DFT results

As measured, bulk ZrO2 (P21/c) has a band gap of 5.5 eV. When the ferroelectric orthorhombic zirconium(IV) oxide (100) surface (thickness t = 7.9 Å) is calculated with HSE06@PBE, the calculated bandgap is 5.52 eV.

We ran PBE on the TaZrC$_2$ (110) surface [P4/mmm, #123] (thickness t = 4.6 Å) and found that its calculated bandgap is 0.00 eV.

We ran LDA on VGe$_2$As [R3m, #160] and found that its calculated bandgap is 0.00 eV.

We ran PBE+D3(BJ) on Al$_5$InN$_6$ [Cm, #8] and found that its calculated bandgap is 2.55 eV.

When the SnBeAs$_2$ (11$\bar{2}$0) surface [R3m, #160] (thickness t = 8.0 Å) is calculated with SCAN, the calculated bandgap is 0.50 eV.

When the (11-20) surface of ScInN2 [P3m1] (7.1 Å film) is calculated with LDA, the calculated bandgap is 1.45 eV.

We ran HSE06@PBE on the Ge$_3$Si (10$\bar{1}$0) surface [P6$_3$mc, #186] (10.4 Å film with H-terminated surfaces) and found that its calculated bandgap is 1.40 eV.

When ScTaRu2Si2 [Pmn21, No. 31] is calculated with PW91, the calculated bandgap is 0.00 eV.